First-principles data

crystal; space group; system; functional; remark; result; experiment
ordered In0.25Al0.75P0.25As0.75; Pmm2; under 2 GPa pressure; r2SCAN+D3(BJ)-ATM; without LO-TO splitting; highest zone-center phonon 435 cm⁻¹; -
Ca3PbF8; Pm-3m; +1.6% isotropic strain within the (001) plane; PET-OMAD-S (machine-learned potential); -; "energy relative to the unstrained cell 3.504 meV/atom; mean in-plane stress, positive in tension 2.428 GPa"; -
KScPo2; P63/mmc; -; PET-MAD-S 1.6 (machine-learned potential); -; formation energy -1.23 eV per atom; -
MgGa3O; Pm-3m; -; LDA; -; volume 16.7 Å³ per atom; -
ScMoV4; F-43m; in the ScMoCr4 lattice; r2SCAN; -; "mean distance to the nearest neighbour 2.571 Å; mean distance from the V site to its 6 nearest neighbours 2.436 Å"; -
YPdHgGe2; I-4m2; -; r2SCAN+SOC; -; density of states within about 0.2 eV of the Fermi level 0.226 states/eV per atom; -
K2BeO2; I4/mmm; -; HSEsol; -; volume 17.7 Å³ per atom; -
CaZnOS; P63mc; +1.5% uniaxial strain along [11-20]; r2SCAN; -; computed smallest direct gap 3.330 eV; unstrained CaZnOS (P63mc): band gap 4.27 eV (powder, diffuse reflectance)
ordered BiSeI0.5Br0.5; Pm; -; HSE06+D3; -; volume 34.7 Å³ per atom; -
ordered Sc0.5In0.25Ga0.25N; R3m; -; PET-OMAD-S (machine-learned potential); -; volume 11.1 Å³ per atom; -
ordered Ga0.75Al0.25As0.5Sb0.5; R3m; -1% [1-100] uniaxial strain; HSE06; -; computed band gap 0.21 eV; -
HfNbMn2; P4/mmm; -; rev-vdW-DF2; -; "density of states within about 0.2 eV of the Fermi level 0.813 states/eV per atom; mean Fermi velocity 3.636 10⁵ m/s; spin polarisation near the Fermi level -16.20 %; largest spin moment on one atom 0.258 μB"; -